- K2HgSiTe4 (I-42m): HSE06 calculated minimum direct band gap 1.68 eV, mass density 4.99 g/cm^3, formation energy with respect to competing phases 1 meV per atom
- LiLuSiSe4 (#31): r²SCAN+rVV10 E_f -1.10 eV atom⁻¹
- TlAg5Se3 (#125): r²SCAN magnetic moment 0.00 Bohr magnetons per atom
- Li4GeO4 (#63): HSE06 average volume per atom 9.5 Å^3/atom [experiment: volume = 9.60 Å³/atom (diffraction)]